ordered Al₀.₂₅Ga₀.₇₅N (Pmm2) by r2SCAN (remark: without LO-TO splitting) => highest zone-center phonon frequency 733 cm⁻¹
alpha-IrV (Cmmm), uniaxial strain ∥ [010]: +2.4%, transverse dimensions constant by HSE06 (remark: without LO-TO splitting) => highest zone-center phonon frequency 381 cm⁻¹
AuTi₃ (P4/mmm), under biaxial strain of -1% in the (001) plane by r2SCAN (remark: without LO-TO splitting) => highest zone-center phonon frequency 268 cm⁻¹
ZnMgLi₂As₂ (P4̄m2) by PET-OMAD-S (machine-learned potential) (remark: without LO-TO splitting) => highest zone-center phonon frequency 351 cm⁻¹
MgCd3Zn2Se6 (P3m1), +1.6% biaxial strain in the (11-20) plane by PBEsol (remark: without LO-TO splitting) => highest zone-center phonon frequency 299 cm⁻¹
TiBa₂S₂Se₂ (I4/mmm) by PET-OMat-S (machine-learned potential) (remark: without LO-TO splitting) => highest zone-center phonon frequency 269 cm⁻¹
zinc-blende beryllium selenide, under 20 GPa pressure by PBEsol (remark: without LO-TO splitting) => highest zone-center phonon frequency 645 cm⁻¹ [experimental value: BeSe (F-43m): highest zone-centre phonon 501 cm⁻¹ (film, Raman scattering)]
SnSi₅ (P3m1) by PBEsol (remark: without LO-TO splitting) => highest zone-center phonon frequency 481 cm⁻¹
Hg4Se3Te (R3m), +1.2% biaxial strain in the (11-20) plane by Stillinger-Weber (force field) (remark: without LO-TO splitting) => highest zone-center phonon frequency 210 cm⁻¹
AgRh₂La₂ (P2/m) by PET-MAD-S 1.6 (machine-learned potential) (remark: without LO-TO splitting) => highest zone-center phonon frequency 163 cm⁻¹
aluminum orthophosphate (AlPO₄) (P2₁), under biaxial strain of -1.2% in the (001) plane by HSE06 (remark: without LO-TO splitting) => highest zone-center phonon frequency 1281 cm⁻¹
ordered Si₀.₅Ge₀.₅ (R3̄m), under biaxial strain of +2% in the (112̄0) plane by PET-OMat-S (machine-learned potential) (remark: without LO-TO splitting) => highest zone-center phonon frequency 465 cm⁻¹ [experimental value: Si0.5Ge0.5 (diamond-type random alloy, Fd-3m): highest zone-centre phonon 490 cm⁻¹ (film, 300 K, Raman scattering)]
GaPt₂Zr₂Sb (I4̄2d), uniaxial strain ∥ [110]: +2.4%, transverse dimensions constant by PBEsol (remark: without LO-TO splitting) => highest zone-center phonon frequency 225 cm⁻¹
TeSe₃O₈ (Ama2), uniaxial strain ∥ [010]: -3%, transverse dimensions constant by PET-OMat-S+D3(BJ) (machine-learned potential) (remark: without LO-TO splitting) => highest zone-center phonon frequency 860 cm⁻¹
CaCl₄ (P1̄) by PBEsol (remark: without LO-TO splitting) => highest zone-center phonon frequency 367 cm⁻¹
In₃BN₂P₂ (P4̄m2), under biaxial strain of +1.5% in the (001) plane by PET-OMAD-S (machine-learned potential) (remark: without LO-TO splitting) => highest zone-center phonon frequency 625 cm⁻¹
B₂Al₄N₅As (P3m1) by PBEsol (remark: without LO-TO splitting) => highest zone-center phonon frequency 1096 cm⁻¹
CdCa₄Ba (P4/mmm), under biaxial strain of +1.5% in the (001) plane by PET-OMAD-S (machine-learned potential) (remark: without LO-TO splitting) => highest zone-center phonon frequency 163 cm⁻¹
GaSc₄As₅ (Imm2), fixed In₄GaAs₅ cell by r2SCAN (remark: without LO-TO splitting) => highest zone-center phonon frequency 285 cm⁻¹
Al₂RuZr (F4̄3m) by LDA (remark: without LO-TO splitting) => highest zone-center phonon frequency 347 cm⁻¹
tetragonal strontium titanium oxide (I4/mcm) by N12 (remark: without LO-TO splitting) => highest zone-center phonon frequency 822 cm⁻¹ [experimental value: SrTiO3 (cubic perovskite, Pm-3m): highest zone-centre phonon 544 cm⁻¹ (single crystal, 300 K, infrared ellipsometry)]
Cu₃AsS₄ (P4̄3m), uniaxial strain ∥ [110]: +2%, transverse dimensions constant by PET-OMat-S (machine-learned potential) (remark: without LO-TO splitting) => highest zone-center phonon frequency 303 cm⁻¹
cinnabar-type cadmium telluride, [11̄00] axis strained uniaxially by +0.5% by Stillinger-Weber (force field) (remark: without LO-TO splitting) => highest zone-center phonon frequency 142 cm⁻¹ [experimental value: unstrained CdTe (F-43m): highest zone-centre phonon 141 cm⁻¹ (Raman scattering)]
LuSi₂NbO₈ (I4̄) by r2SCAN (remark: without LO-TO splitting) => highest zone-center phonon frequency 882 cm⁻¹